| Crystal | Symmetry | Case | Theory | Remark | Result | observed |
|---|---|---|---|---|---|---|
| zinc blende ZnO | - | +2.4% biaxial strain in the (001) plane | PBE+D3 | - | atomic volume 12.3 Å³ per atom | unstrained ZnO (P63mc): volume 11.80 Å³/atom (diffraction) |
| cubic calcium fluoride | - | - | DFT-PBEsol | - | lowest zone-centre optic mode frequency (negative when imaginary) 252.8 cm-1; average κL at 300 K 9.388 W/mK; isotropic average of the lattice thermal conductivity tensor at 300 K in the absence of isotopic disorder 9.433 W/mK | thermal conductivity 10 W/(m K) (300 K) |
| BN | Fmm2 | at 2 GPa | rev-vdW-DF2 | - | computed bandgap energy 3.11 eV | BN (hexagonal, P63/mmc) at ambient pressure: band gap 6.0 eV |
| MgZnO2 | P-6m2 | -1% biaxial strain in the (0001) plane | DFT-PBEsol | - | computed bandgap energy 1.30 eV | MgZnO2 (alloy, P63mc): band gap 4.5 eV (film) |
| rock salt barium telluride | - | - | DFT-PBEsol | - | atomic volume 41.8 Å³ per atom | volume 42.62 Å³/atom (diffraction) |
| L12 Ni3Sn | Pm-3m | - | DFT-PBEsol | without LO-TO splitting | highest-frequency Γ mode without LO–TO splitting 262 cm-1 | - |
| GeC (germanium carbide) | R-3m | - | MACE-MPA-0 (machine-learned potential) | - | atomic volume 12.9 Å³ per atom | - |
| YGaN2 | P-4m2 | at 2.5 GPa | DFT-HSE06 | - | computed bandgap energy 1.54 eV | - |
| Li8Se3O | Pm-3m | - | PBE+D3(BJ) | doubtful: it includes the strain energy of another functional's geometry | mixing enthalpy with respect to Fm-3m Li2O and Fm-3m Li2Se 121.1 meV atom⁻¹ | - |
| AlB3N4 | P-43m | - | GFN1-xTB (tight binding) | - | atomic volume 7.2 Å³ per atom | - |
| NbMo3 | P4/mmm | - | PET-MAD-S 1.6 (machine-learned potential) | - | Hill shear modulus 77.50 GPa; polycrystalline Young's modulus (Hill) 200.5 GPa; single-crystal elastic constant C11 259.7 GPa; single-crystal elastic constant C12 131.7 GPa; single-crystal elastic constant C13 96.21 GPa; single-crystal elastic constant C33 290.1 GPa | - |
| Ca2ZnN2 | I4/mmm | - | PBEsol+D3 | - | atomic volume 15.3 Å³ per atom | volume 16.26 Å³/atom (diffraction) |
| antifluorite sodium telluride | - | -0.8% uniaxial strain along [110] | DFT-PBEsol | - | compression modulus 21 GPa | - |
| InAl2NAs2 | I-4m2 | +2% biaxial strain in the (001) plane | DFT (LDA) | - | atomic volume 18.7 Å³ per atom | - |
| TiNbC2 | P4/mmm | - | DFT-PBEsol | - | volumetric mass density 6.517 g/cm^3; ⟨dNN⟩ 2.187 Å; a-axis lattice constant 3.099 Å; lattice constant c 4.373 Å; ⟨d⟩ from the Ti site to its 6 NNs 2.190 Å | - |
| anatase titanium dioxide | - | - | DFT-PBEsol | - | a-axis lattice constant 3.773 Å; lattice constant c 9.565 Å; volumetric mass density 3.896 g/cm^3; ⟨dNN⟩ 1.930 Å | a = 3.785, c = 9.494 Å (powder XRD), density 3.9 g/cm³ (anatase, specific gravity) |
| tetragonal magnesium hydride | - | +4.5% shear strain between [001] and [100] | DFT-r2SCAN | - | E_strain 2.599 meV atom⁻¹; shearing stress 1.849 GPa | - |
| W2NbC3 | P-6m2 | - | DFT-PBEsol | - | ρ(300 K) 22.9 μΩ·cm | - |
| L1₁-ordered PtCu | - | - | DFT-PBE | - | resistivity–mean free path product in the basal plane 6.686 10⁻¹⁶ Ω m²; ρλ along the c-axis 15.23 10⁻¹⁶ Ω m² | - |
| Pd3Pb | Pm-3m | - | DFT-r2SCAN | - | ⟨vF⟩ 2.320 10⁵ m/s | - |
| anti-NiAs-type niobium nitride | - | - | BLYP | - | D(E) averaged from about 0.2 eV below to about 0.2 eV above EF 0.216 states/eV per atom; ⟨vF⟩ 4.113 10⁵ m/s | - |
| CsCl-type RuGa | - | at 3 GPa | DFT-PBE | - | atomic volume 13.8 Å³ per atom | RuGa (Pm-3m) at ambient pressure: volume 13.64 Å³/atom (diffraction) |
| 4H-Ge | P63/mmc | started as P63/mmc | DFT-PBEsol | - | atomic volume 22.8 Å³ per atom | Ge (Fd-3m): volume 22.64 Å³/atom (298 K, diffraction) |
| zinc blende gallium arsenide | - | +1.2% uniaxial strain along [110] | PET-OMAD-S (machine-learned potential) | - | atomic volume 22.9 Å³ per atom | unstrained GaAs (F-43m): volume 22.59 Å³/atom (diffraction) |